Al2Cu2SbPCl2 [C2], biaxial ε_∥ = +0.8%, (100) plane
functional: HSE06
theoretical band gap: 2.1 eV

ordered CrSe0.5Te0.5 [P3m1]
functional: PBE
remark: not the ground state
net magnetic moment: 0.0 μB per atom

zinc-blende GaAs [F-43m], +0.8% uniaxial strain along [110]
functional: bond-order (force field)
remark: without LO-TO splitting
highest zone-center phonon frequency: 304 cm⁻¹
lab value: unstrained GaAs (F-43m): highest zone-centre phonon 269 cm⁻¹ (far-infrared ellipsometry)

Ti2SiGe [C2/m], +2.4% biaxial strain in the (001) plane, other dimensions held
functional: PBE
density of states within about 0.2 eV of the Fermi level: 0.587 states/eV per atom
energy relative to the unstrained cell: 13.72 meV/atom
mean in-plane stress, positive in tension: 5.508 GPa

lithium titanium oxide (Li2TiO3) [C2/c]
functional: PBEsol
static dielectric constant: 104
lab value: Li2TiO3 (rock salt superstructure, C2/c): static permittivity 22 (ceramic, at microwave frequency)

sodium lanthanum tin oxide (NaLaSn2O6) [Imm2]
functional: PBEsol
mean electron effective mass: 0.41 electron masses

vanadium nitride (VN) [P63/mmc], biaxial ε_∥ = -3%, (0001) plane
functional: PBEsol
remark: without LO-TO splitting
highest zone-center phonon frequency: 668 cm⁻¹

Ag2SeP [R-3m]
functional: PBEsol
formation energy: 0.2 eV per atom

tungsten titanium rhenium sulfide (W2TiReS8) [P3m1], uniaxial strain ∥ [11-20]: +2%
functional: PBE+D3(BJ)
mean transverse strain: -0.463 %

In2TeS [Ima2], +1% uniaxial strain along [100]
functional: PBEsol
volume: 28 Å³ per atom

HfSiC2 [P63mc]
functional: PET-OMAD-S (machine-learned potential)
formation energy: 0.0 eV per atom

MnAg3 [Pmm2]
functional: PET-OMat-S (machine-learned potential)
shear modulus (Hill average): 27.46 GPa
Young's modulus (Hill average): 74.44 GPa
Poisson's ratio (Hill average): 0.355
longitudinal speed of sound in a polycrystal: 3.669 km/s
transverse speed of sound in a polycrystal: 1.738 km/s
elastic Debye temperature: 225.2 K

In6As5N [P31m], biaxial ε_∥ = -2.4%, (0001) plane
functional: LDA
volume: 24 Å³ per atom

intermetallic Tl3Mg [P63/mmc], uniaxial strain ∥ [11-20]: -3%
functional: PET-OMAD-S (machine-learned potential)
volume: 26 Å³ per atom

L12 Ni3Pd [Pm-3m]
functional: PBE
volume: 12 Å³ per atom

Re3S4Se2, two-dimensional structure
functional: PBEsol
formation energy: -0.3 eV per atom